Simulation summary

compound, space group, theory, remark, result, experimental value
orthorhombic BaBi2Cu, Cmcm, r2SCAN+rVV10, -, "resistivity × MFP, worst axis 114 ×10⁻¹⁶ Ω m²", -
Ba3Zr2VO9, C2/m, r2SCAN+U, -, magnetic moment 0.00 μB/atom, -
tetragonal AgAu2In2, P4/mbm, DFT-r2SCAN, -, Au–In nearest-neighbor distance 2.78 angstrom; Ag–Au nearest-neighbor distance 2.88 angstrom, -
Cu3(P2O7)2, P21/c, DFT-r2SCAN, -, average net Bader charge per Cu atom 1.44 e; average net Bader charge per P atom 3.87 e; average net Bader charge per O atom -1.41 e, -
monoclinic F10PaRb4, C2/m, DFT-r2SCAN, -, density of states effective mass for electrons 11 m_e; effective density of states in the conduction band at 300 K 8.7e+20 per cm³; energy separation to the next conduction band of the same spin 2.90 eV; ΔE from CBM to opposite-spin CBM 2.99 eV; hole mass 19 m_e; density-of-states mass md* for holes 16 m_e, -
orthorhombic Ba4OPt, Cmcm, DFT-r2SCAN, -, occupation n_5p per Ba atom 5.9; normalized first moment of the occupied Ba 5p projected density of states about EF -14.15 eV; occupation n_5d per Pt atom 9.6; normalized first moment of the occupied Pt 5d projected density of states about EF -2.66 eV; occupation n_2p per O atom 5.3; normalized first moment of the occupied O 2p projected density of states about EF -3.67 eV, -
Hf4GeC2P, P-6m2, DFT-r2SCAN, "metallic, and in good metals electrons carry most of the heat", electronic contribution to the thermal conductivity at 300 K (Wiedemann–Franz law) 25 W/m·K; ratio of bulk modulus to shear modulus 1.46; longitudinal wave speed cL 5.47 km s⁻¹; transverse sound velocity 3.27 km s⁻¹; Debye velocity 3.62 km s⁻¹; Debye temperature 433 K; minimum lattice contribution to the thermal conductivity 1.1 W/m·K, -
tetragonal KPo2Rb3, P-4m2, DFT-r2SCAN, -, r2SCAN band gap without spin-orbit coupling 1.88 eV, -
monoclinic Br8CsH2Re, C2/m, r2SCAN+rVV10, -, occupation n_4p per Br atom 5.3; normalized first moment of the occupied Br 4p projected density of states about EF -2.34 eV, -
monoclinic N3Zr4, C2/m, DFT-r2SCAN, -, interband contribution to ε2 at 3 eV 8.3; interband contribution to ε2 at 5 eV 8.0, -
triclinic C17H10ClF4N3, P-1, r2SCAN+rVV10, -, electric field gradient Vzz at Cl 34.7 ×10²¹ V/m²; EFG asymmetry parameter η at the Cl site 0.22; absolute value of eQV_zz/h at the chlorine nucleus 68.6 MHz; highest nuclear quadrupole resonance frequency of chlorine 34.6 MHz, -
Nb2VRu, P4/mmm, DFT-r2SCAN, -, reflectance at 450 nm 56 %; reflectance at 550 nm 54 %; reflectance at 633 nm 59 %; reflectance at 650 nm 61 %, -
triclinic C10H22, P-1, r2SCAN+rVV10 shifted to the HSE06 gap, -, "E_onset (direct absorption, α = 1/μm) 8.21 eV; calculated absorption onset relative to the band gap 0.09 eV; E_onset (direct absorption, α = 10/μm) 8.37 eV; direct optical absorption coefficient α at λ = 589 nm 0.00 per μm; η_max of an ideal 0.5 μm thick solar cell (direct transitions only) 0.0 %", -
tetragonal Ir2SrZn2, I4/mmm, DFT-r2SCAN, -, interband contribution to ε2 at 3 eV 16; interband contribution to ε2 at 5 eV 5.7, -
CoNi2Pt, Pmm2, DFT-r2SCAN, -, plasma frequency 6.10 eV; Fermi velocity vF (rms) 4.00 ×10⁵ m/s; bulk resistivity × electron mean free path 7.10 ×10⁻¹⁶ Ω m²; lowest plasma frequency ωp 5.67 eV; largest principal value of ωp 6.65 eV; electrical resistivity times electron mean free path (ρ·λ) for transport along the best axis 5.51 ×10⁻¹⁶ Ω m², -
orthorhombic BiTi2, Cmcm, DFT-r2SCAN, -, plasma frequency 2.21 eV; Fermi velocity vF (rms) 2.15 ×10⁵ m/s; bulk resistivity × electron mean free path 23.3 ×10⁻¹⁶ Ω m²; lowest plasma frequency ωp 2.00 eV; largest principal value of ωp 2.45 eV; electrical resistivity times electron mean free path (ρ·λ) for transport along the best axis 17.9 ×10⁻¹⁶ Ω m², -
trigonal Al8SrY3, P3m1, DFT-r2SCAN, -, bulk elastic modulus 74 GPa, -
monoclinic F3V, C2/c, r2SCAN+U, -, formation energy per atom -3.19 eV atom⁻¹, F3V (R-3c): formation enthalpy = -319 kcal/mol (298 K)
hexagonal O4PY, P6_222, DFT-r2SCAN, -, mean atomic volume 14.2 Å³/atom, O4PY (I41/amd): volume = 11.90 Å³/atom (diffraction)
GdV6Sn6, P6/mmm, DFT-r2SCAN, "metallic, and in good metals electrons carry most of the heat", ratio of bulk modulus to shear modulus 1.16; longitudinal wave speed cL 4.96 km s⁻¹; transverse sound velocity 3.14 km s⁻¹; Debye velocity 3.46 km s⁻¹; Debye temperature 385 K; minimum lattice contribution to the thermal conductivity 0.87 W/m·K, -
GaGeSb, P-3m1, r2SCAN+rVV10, -, interband contribution to ε2 at 3 eV 20; interband contribution to ε2 at 5 eV 11, -
monoclinic Hg2Na2O6Po, C2/m, DFT-r2SCAN, -, E above hull 22 meV/atom; cohesive energy Ec 2.98 eV atom⁻¹; density 7.03 g/cc; formation energy with SOC -0.896 eV atom⁻¹, -
triclinic C15H14Cl2CuN6O2, P-1, r2SCAN+rVV10 shifted to the HSE06 gap, -, "E_onset (direct absorption, α = 1/μm) 3.62 eV; calculated absorption onset relative to the band gap 0.57 eV; E_onset (direct absorption, α = 10/μm) 4.87 eV; direct optical absorption coefficient α at λ = 589 nm 0.00 per μm; η_max of an ideal 0.5 μm thick solar cell (direct transitions only) 0.9 %", -
monoclinic Pd8TiZn2, C2/m, DFT-r2SCAN, -, mean atomic volume 14.6 Å³/atom, -
tetragonal AlMnPd2, P4/mmm, DFT-r2SCAN, -, Pd–Al nearest-neighbor distance 2.60 angstrom; Pd–Mn nearest-neighbor distance 2.76 angstrom, -
orthorhombic Pt4RhW, Pmmm, DFT-r2SCAN, -, average interband ε₂ between 800 and 2500 nm 65, -
monoclinic H2HgO12P4, P2_1/c, DFT-r2SCAN, -, occupation n_2p per O atom 5.0; centroid of the occupied O 2p PDOS (E_VBM = 0) -3.28 eV, -
Rb2CrCl2F4, I4/mmm, r2SCAN+U, -, occupation n_2p per F atom 5.6; centroid of the occupied F 2p PDOS (E_VBM = 0) -3.24 eV, -
PbCuScSe3, Cmcm, r2SCAN shifted to the HSE06 gap + SOC, -, refractive index for 589 nm light polarised parallel to the a-axis 4.49; refractive index at 589 nm for light polarized along b 4.46; refractive index nc at 589 nm 4.63, -
triclinic C18H42O2OsP2, P-1, r2SCAN+rVV10, -, density of states effective mass for electrons 20 m_e; effective density of states in the conduction band at 300 K 2.3e+21 per cm³; energy separation to the next conduction band 0.50 eV; density-of-states mass md* for holes 20 m_e; Nv at 300 K 2.3e+21 per cm³; energy separation ΔE to the next valence band 0.55 eV, -
monoclinic CsSe3Te, P2_1/c, DFT-r2SCAN, -, r2SCAN band gap without spin-orbit coupling 0.92 eV, -
monoclinic N3PSi, Cc, DFT-r2SCAN, -, shear modulus μ 116 GPa; elastic modulus 275 GPa; ν 0.19; density 2.99 g/cc; bulk modulus 144 GPa; universal elastic anisotropy index 0.58, -